First-principles data

Q: What does PBE give for MnZnTi2O6 (R3) (remark: doubtful)?
A: The CBM effective mass is 2.16 m₀.

Q: What does LDA give for Pt$_3$Pd$_4$NiSi$_8$ (#6) (-3% uniaxial strain along [100])?
A: The computed E$_{gap}$ is 0.00 eV.

Task: estimate the PBE result for spinel manganese thiochromite (#227) (remark: not the ground state).
Answer: computed E$_{gap}$ 0.37 eV

Task: estimate the PET-OMAD-S+D3(BJ) (machine-learned potential) result for AlBNSb (#187).
Answer: volume per atom 15.1 Å^3/atom

Task: estimate the PBEsol result for Cd$_2$ZnSeTe$_2$ (#156) (-0.8% biaxial strain in the (10-10) plane).
Answer: cell parameter along the c axis 21.46 Å, density ρ 5.792 g cm⁻³, mean NN distance 2.637 Å, minimum first-shell distance around Cd 2.621 Å, d$_{max}$ from Cd to its first coordination shell 2.798 Å and strain perpendicular to the (10-10) plane 0.817 %

Task: estimate the rev-vdW-DF2 result for NiSnI6 (R3) (remark: doubtful).
Answer: hole effective mass (harmonic mean over directions) 0.973 m₀

Experiment gives BaF2 (Fm-3m) a volume of 19.86 Å³/atom (diffraction).
Q: What does PET-MAD-S 1.6 (machine-learned potential) give for fluorite-type barium fluoride?
A: The volume per atom is 19.8 Å^3/atom.

Q: What does PBEsol give for SnSi$_7$C$_8$ (#6) (+1.5% shear strain between [010] and [100])?
A: The hole effective mass (harmonic mean over directions) is 0.661 m₀, the energy difference ΔE with respect to the unstrained lattice is 1.280 meV per atom and the shear stress component is 2.495 GPa.

Q: What does CHGNet 0.3.0 (machine-learned potential) give for a two-dimensional (2D) nanosheet of Hf$_2$SSe$_3$ (remark: without LO-TO splitting)?
A: The maximum zone-center phonon frequency (no LO-TO splitting) is 257 cm⁻¹.

Task: estimate the MACE-MPA-0 (machine-learned potential) result for Ta$_2$WN$_3$ (#189).
Answer: Voigt–Reuss–Hill shear modulus 76.40 GPa, Young's modulus (Voigt–Reuss–Hill average) 213.7 GPa, elastic constant C$_{11}$ 463.2 GPa, elastic constant C$_{12}$ 365.8 GPa, elastic constant C$_{13}$ 255.4 GPa and elastic constant C$_{33}$ 498.3 GPa

Task: estimate the RPBE result for cubic strontium manganite (remark: not the ground state).
Answer: magnetic moment 0.61 μ_B/atom

Q: What does LDA give for Sn$_3$Si$_3$N$_8$ (#6)?
A: The CBM effective mass is 0.32 m₀.

Q: What does rev-vdW-DF2 give for Cs$_2$AgAlF$_6$ (#225)?
A: The CBM effective mass is 0.56 m₀.

Task: estimate the r2SCAN result for HfZrTi$_2$O$_8$ (#21) (+3.6% uniaxial strain along [001]).
Answer: computed E$_{gap}$ 2.51 eV

Task: estimate the MS2 result for rhombohedral Sb (R-3m) (-1% uniaxial strain along [11-20]).
Answer: energy difference ΔE with respect to the unstrained lattice 0.476 meV per atom and uniaxial stress σ (positive in tension) -0.549 GPa

Task: estimate the PBE result for Ir$_9$Co$_2$Zn$_6$B$_5$ (#25).
Answer: lattice parameter a 2.867 Å, lattice parameter b 11.25 Å and cell parameter along the c axis 8.452 Å

Task: estimate the PBEsol result for CrCo2Si (Fm-3m).
Answer: magnetic moment 1.00 μ_B/atom

Task: estimate the MACE-MPA-0 (machine-learned potential) result for BeHg$_2$Zn$_2$O$_5$ (#12).
Answer: volume per atom 13.3 Å^3/atom

Task: estimate the PBE+D4 result for In$_3$AlPSb$_3$ (#160).
Answer: volume per atom 24.8 Å^3/atom

Task: estimate the PBEsol result for Ag$_3$Cu$_3$Sn$_2$ (#6).
Answer: minimum first-shell distance around Cu 2.702 Å and d$_{max}$ from Cu to its first coordination shell 2.968 Å

Q: What does r2SCAN give for TiTaNb2N4 (P3m1) (-1.5% biaxial strain in the (0001) plane)?
A: The volume per atom is 10.1 Å^3/atom.

Task: estimate the PBE+U result for Gd$_2$AuGa$_7$ (#99).
Answer: volume per atom 20.1 Å^3/atom

Task: estimate the GFN1-xTB (tight binding) result for Pb$_2$SeTe (#166) (-1% biaxial strain in the (0001) plane).
Answer: energy difference ΔE with respect to the unstrained lattice 1.366 meV per atom and ⟨σ$_∥$⟩ (tension positive) -0.803 GPa

Q: What does PBE give for AuIn2Sb2 (P-3m1) (at 0.5 GPa) (remark: doubtful)?
A: The D(E) averaged from about 0.2 eV below to about 0.2 eV above E$_F$ is 0.495 states/eV per atom.

Q: What does PW91 give for lead zirconate (#99) (-2% biaxial strain in the (001) plane)?
A: The CBM effective mass is 0.33 m₀.

Q: What does r2SCAN give for HfZr$_2$TiO$_8$ (#121) (+1.5% uniaxial strain along [110])?
A: The mean ε$_{trans}$ is -0.764 %.

Q: What does PBE give for FeNiB$_2$ (#38) (+1.2% biaxial strain in the (001) plane)?
A: The volume per atom is 8.1 Å^3/atom.

Q: What does r2SCAN give for Zn3O4 (Fd-3m) (on the lattice of Ni3O4)?
A: The computed E$_{gap}$ is 0.00 eV.

Q: What does PBE give for Pb$_6$Se$_5$Te (#156)?
A: The density ρ is 6.445 g cm⁻³, the mean NN distance is 3.055 Å, the lattice parameter a is 5.304 Å, the cell parameter along the c axis is 18.67 Å and the Pb-site bond length averaged over the 4 nearest neighbours is 3.066 Å.

Task: estimate the r2SCAN result for GaAl$_3$N$_4$ (#8).
Answer: CBM effective mass 0.28 m₀

Q: What does MACE-MPA-0+D3(BJ) (machine-learned potential) give for AlInN$_2$ (#156)?
A: The bulk modulus B$_0$ is 161 GPa.

Task: estimate the PET-OMAD-S (machine-learned potential) result for HgZnSnSe2S2 (C2).
Answer: volume per atom 25.2 Å^3/atom